{"compound": "PbGe2SiO8", "space_group": "C2, #5", "method": "DFT-PBE", "mean distance from the Pb site to its 4 nearest neighbours [Å]": 2.102}
{"compound": "Ga2Ir", "space_group": "P4/mmm, #123", "method": "SevenNet-l3i5 (machine-learned potential)", "shear modulus (Hill average) [GPa]": 26.56, "Young's modulus (Hill average) [GPa]": 74.93, "elastic constant C11 [GPa]": 226.7, "elastic constant C12 [GPa]": 65.11, "elastic constant C13 [GPa]": 104.8, "elastic constant C33 [GPa]": 271.2}
{"compound": "CoAuCu2Sn4", "space_group": "P3m1, #156", "system": "at 4.5 GPa", "method": "DFT-PBE", "lattice constant a [Å]": 4.066, "lattice constant c [Å]": 10.49, "density [g/cm³]": 9.489, "mean distance to the nearest neighbour [Å]": 2.593, "shortest distance from Co to its first shell of neighbours [Å]": 2.495, "longest distance from Co to its first shell of neighbours [Å]": 2.675}
{"compound": "SiO2", "space_group": "C2/m", "method": "DFT-PBEsol", "shortest distance from Si to another atom [Å]": 1.594}
{"compound": "PdAu6AgIn2", "space_group": "P3m1, #156", "system": "at 1 GPa", "method": "DFT-PBE", "remark": "doubtful", "density of states within about 0.2 eV of the Fermi level [states/eV per atom]": 0.340}
{"compound": "A7 antimony", "experimental value": "highest zone-centre phonon = 149.2 cm⁻¹ (rhombohedral beta-phase (grey arsenic type), Raman spectroscopy)", "method": "DFT-r2SCAN", "remark": "without LO-TO splitting", "top optical phonon [cm-1]": 157}
{"compound": "cubic lanthana", "experimental value": "La2O3 (C-form, Ia-3): optical gap = 5.6 eV (film, onset of strong absorption, UV absorption edge)", "method": "PBE+D3(BJ)", "calculated smallest direct gap [eV]": 3.730}
{"compound": "La2ScAlO6", "space_group": "P-6m2, #187", "system": "on the lattice of Y2ScAlO6", "method": "DFT-PBE", "calculated band gap [eV]": 3.27}
{"compound": "CaSi2 (calcium disilicide)", "space_group": "I4/mmm, #139", "method": "DFT-PBE", "density of states within about 0.2 eV of the Fermi level [states/eV per atom]": 0.345, "mean Fermi velocity [10⁵ m/s]": 9.800}
{"compound": "HfWZr2Si4", "space_group": "Pm, #6", "system": "on the lattice of HfWTi2Si4", "method": "DFT-PBEsol", "density of states within about 0.2 eV of the Fermi level [states/eV per atom]": 0.464}
{"compound": "NbW2TaSe8", "space_group": "P3m1, #156", "method": "DFT-r2SCAN", "density of states within about 0.4 eV of the Fermi level [states/eV per atom]": 0.350}
{"compound": "Sn2MgO3", "space_group": "Cmm2, #35", "method": "RPBE", "remark": "doubtful: it relaxed to a cell whose proportions differ from the given one's by over 8%", "volume [Å³/atom]": 23.1}
{"compound": "BiPTe", "space_group": "P3m1, #156", "method": "optB88-vdW", "density of states within about 0.2 eV of the Fermi level [states/eV per atom]": 0.055}
{"compound": "BiSbSe3", "system": "2D sheet, +2.25% biaxial strain in its plane", "method": "PBE0@PBE", "calculated band gap [eV]": 1.54}
{"compound": "NaLiC2", "space_group": "Imm2, #44", "system": "+3% biaxial strain in the (010) plane, other dimensions held", "method": "PBE+D4", "remark": "doubtful; without LO-TO splitting", "top optical phonon [cm-1]": 1857}
{"compound": "Co4NiIrCu2", "space_group": "P2/m, #10", "method": "DFT-PBEsol", "net moment [μB/atom]": 0.93}
{"compound": "In3AlN4", "space_group": "Pm, #6", "method": "r²SCAN+D4", "mean electron mass [m_e]": 0.11}
{"compound": "K3NaCr2O8", "space_group": "P-3m1", "system": "-1% uniaxial strain along [0001]", "method": "DFT (LDA)", "energy relative to the unstrained cell [meV/atom]": 0.428, "uniaxial stress, positive in tension [GPa]": -0.962}
{"compound": "NiCu2", "space_group": "I4/mmm, #139", "method": "revPBE", "remark": "doubtful", "density of states within about 0.2 eV of the Fermi level [states/eV per atom]": 0.669}
{"compound": "La2AgPbSb4", "space_group": "P-4m2, #115", "method": "PET-OMAD-S (machine-learned potential)", "energy of formation [eV/atom]": -0.59}
{"compound": "MgZn2O3", "space_group": "Imm2, #44", "system": "-1.6% biaxial strain in the (001) plane", "method": "rigid-ion Morse (force field)", "volume [Å³/atom]": 11.7}
{"compound": "VZrS2Se2", "system": "2D sheet", "method": "DFT-PBE", "mean distance to the nearest neighbour [Å]": 2.488, "height between the outermost atoms [Å]": 3.339, "lattice constant a [Å]": 3.516, "lattice constant b [Å]": 6.114, "mean distance from the Zr site to its 6 nearest neighbours [Å]": 2.625}
{"compound": "MnSiO4", "space_group": "Cmmm, #65", "method": "DFT-PBE", "remark": "not the ground state", "volume [Å³/atom]": 8.8}
{"compound": "FeCoPtNi", "space_group": "Pmmm, #47", "system": "-1% biaxial strain in the (001) plane", "method": "EAM (force field)", "volume [Å³/atom]": 11.7}